Computed values

When tantalum substituting for molybdenum (Ta$_{Mo}$) in MoO$_3$-II (1 in every 8 substituted) is calculated with rev-vdW-DF2, the lattice constant a is 3.904 Å, the lattice constant b is 3.722 Å, the lattice constant c is 7.254 Å, the mean distance from the doped site to its 4 nearest neighbours is 1.926 Å and the change in volume per atom is 0.477 %.
We ran PBEsol on cobalt substituting for lithium (Co$_{Li}$) in InLiO (P4/mmm) (Co doping level: 12.5%) and found that its lattice constant a is 2.939 Å, its lattice constant c is 4.641 Å, its mean distance from the doped site to its 4 nearest neighbours is 1.883 Å and its change in volume per atom is 1.155 %.
We ran r2SCAN on MgCd$_2$SeTe$_2$ (Cm) and found that its lattice constant a is 14.93 Å, its lattice constant b is 4.520 Å, its lattice constant c is 6.353 Å, its density is 4.988 g/cm³, its mean distance to the nearest neighbour is 2.679 Å and its β of the conventional cell is 115.0 °.
When W substituting for Nb in Nb3Ir (Pm-3n) (1 in 24) is calculated with PBEsol, the lattice constant a is 5.103 Å, the mean distance from the doped site to its 14 nearest neighbours is 2.953 Å and the change in volume per atom is -0.385 %.
We ran PBE+D3(BJ) on Td-WTe$_2$ and found that its lattice constant a is 3.481 Å, its lattice constant b is 6.261 Å, its lattice constant c is 13.50 Å, its density is 9.909 g/cm³, its mean distance to the nearest neighbour is 2.740 Å and its mean spacing of the layers is 6.751 Å. In the lab, it shows a = 3.496, b = 6.282, c = 14.073 Å (orthorhombic Td, earlier experimental lattice parameter, on the paper's own axes) and a density of 9.43 g/cm³.
We ran r2SCAN on SbGa$_2$AlP$_4$ (C2) and found that its lattice constant a is 8.888 Å, its lattice constant b is 9.950 Å, its lattice constant c is 3.868 Å, its density is 4.001 g/cm³, its mean distance to the nearest neighbour is 2.384 Å and its mean distance from Sb to its 4 nearest neighbours is 2.635 Å.
When P substituting for Si in PbSiGe2 (Pmm2) (12.5% P) is calculated with PBEsol, the lattice constant a is 4.171 Å, the lattice constant b is 4.192 Å, the lattice constant c is 5.981 Å, the mean distance from the doped site to its 4 nearest neighbours is 2.572 Å and the change in volume per atom is 0.472 %.
We ran PBE on Se substituting for C in Zr4CN3 (Pmmm) (1 in 4) and found that its lattice constant a is 3.314 Å, its lattice constant b is 4.683 Å, its lattice constant c is 6.613 Å, its mean distance from the doped site to its 6 nearest neighbours is 2.544 Å and its change in volume per atom is 3.762 %.